Task: estimate the LDA result for NaSbTe2 (R-3m) (+3.6% uniaxial strain along [0001]).
Answer: theoretical minimum direct band gap 1.076 eV
Experimentally, unstrained NaSbTe2 (alloy, Fm-3m) has a band gap of 0.47 eV.

Task: estimate the r2SCAN result for ordered In$_{0.25}$Ga$_{0.75}$Te (P3m1).
Answer: theoretical minimum direct band gap 0.754 eV

Task: estimate the HSE06 result for rock-salt LiCl.
Answer: theoretical minimum direct band gap 7.852 eV
In experiments on LiCl (Fm-3m), the band gap is 9.4 eV (rock salt, mostly low-temperature values).

Q: What does LAK give for Si3GeSn2 (Imm2) (-1% biaxial strain in the (001) plane) (remark: doubtful: the gap is so narrow that the bands may be crossed or inverted)?
A: The theoretical minimum direct band gap is 0.126 eV.

Task: estimate the HSE06@PBE result for Se$_3$Cl$_2$ (P2$_1$/c) (uniaxial ε_[100] = +2.4%, ε$_⊥$ = 0).
Answer: theoretical minimum direct band gap 2.397 eV

Q: What does PBEsol give for AgReO4 (I41/a)?
A: The theoretical minimum direct band gap is 2.010 eV.

Task: estimate the HSE06@PBE result for ordered In$_{0.75}$Ga$_{0.25}$Se (P3m1) ((10$\bar{1}$0) biaxial strain, ε$_∥$ = +2%, ε$_⊥$ = 0).
Answer: theoretical minimum direct band gap 0.819 eV

Q: What does HSE06@PBE give for Mg2CdZnS4 (Pm) (+2.25% biaxial strain in the (010) plane)?
A: The theoretical minimum direct band gap is 2.921 eV.

Task: estimate the HSE06@PBE result for 10H-ZnS (biaxial ε$_∥$ = +1%, (0001) plane).
Answer: theoretical minimum direct band gap 3.292 eV
In the lab, unstrained ZnS (β, F-43m) shows a band gap of 3.54 eV (300 K).

Task: estimate the PBE0@PBE result for Li$_2$NbBiO$_6$ (R3).
Answer: theoretical minimum direct band gap 3.600 eV

Q: What does HSE06@PBE give for BN (P-6m2) (-3% biaxial strain in the (0001) plane)?
A: The theoretical minimum direct band gap is 6.053 eV.
Experimentally, BN (hexagonal (h-BN), P63/mmc) has a smallest direct gap of 6.45 eV (film, doped, 300 K, photocurrent excitation spectroscopy).

Task: estimate the HSE06@PBE result for GeSiO4 (Cc) (-2.4% biaxial strain in the (001) plane).
Answer: theoretical minimum direct band gap 6.313 eV

Q: What does PBE+D3(BJ) give for HfPtS$_2$Se$_2$ (Pm) ([010], [100] shear strain component = +1.5%)?
A: The theoretical minimum direct band gap is 0.726 eV.

Q: What does PBEsol give for half-Heusler YNiSb?
A: The theoretical minimum direct band gap is 1.266 eV.

Q: What does HSE06@PBE give for GeO2 (Cc) (+0.75% biaxial strain in the (001) plane)?
A: The theoretical minimum direct band gap is 5.172 eV.
In the lab, unstrained GeO2 (rutile, P42/mnm) shows a band gap of 4.68 eV.

Q: What does PBE0@PBE give for SnO$_2$ (C2) (biaxial ε$_∥$ = +2%, (001) plane)?
A: The theoretical minimum direct band gap is 4.706 eV.
In experiments on unstrained SnO2 (rutile, P42/mnm), the band gap is 3.8 eV (powder, UV-vis-NIR diffuse reflectance).

Task: estimate the mBJ result for Ba$_2$Bi$_2$O$_5$ (P2$_1$/c).
Answer: theoretical minimum direct band gap 2.838 eV

Task: estimate the HSE06 result for orthorhombic BaSi$_2$ (Pnma).
Answer: theoretical minimum direct band gap 1.360 eV
Experiment gives BaSi2 (Pnma) a smallest direct gap of 1.39 eV (film, 500 nm, 295 K, direct absorption edge from photocurrent spectrum).

Q: What does HSE06 give for Pb$_2$Se$_2$VO$_8$Cl (P2$_1$) (at 4 gigapascals)?
A: The theoretical minimum direct band gap is 2.213 eV.

Q: What does HSE06@PBE give for ordered Cd$_{0.5}$Zn$_{0.5}$Se (R3m) (biaxial ε$_∥$ = +1.5%, (0001) plane)?
A: The theoretical minimum direct band gap is 1.574 eV.
When unstrained Cd0.5Zn0.5Se (alloy, F-43m) is measured, the band gap is 2.1 eV (experimental value quoted from Adachi's 2009 compilation).

Task: estimate the AM05 result for paraelectric LiNbO3 (R-3c).
Answer: theoretical minimum direct band gap 2.397 eV
In the lab, LiNbO3 (R3c) shows a smallest direct gap of 3.9 eV (single crystal, 298 K, direct transition).

Q: What does LDA give for cubic LaAlO$_3$ (Pm$\bar{3}$m) (biaxial ε$_∥$ = +0.75%, (001) plane)?
A: The theoretical minimum direct band gap is 3.439 eV.
Measurements on unstrained LaAlO3 (perovskite, R-3c) find a band gap of 5.6 eV.

Task: estimate the PBE+D3 result for CuI (P3m1) (+2% biaxial strain in the (0001) plane, other dimensions held).
Answer: theoretical minimum direct band gap 1.719 eV
Experimentally, unstrained CuI (F-43m) has a band gap of 2.95 eV.

Q: What does PBEsol give for Li$_2$PbWO$_6$ (P4/m) (lattice parameters set to Li$_2$TiWO$_6$ values)?
A: The theoretical minimum direct band gap is 0.832 eV.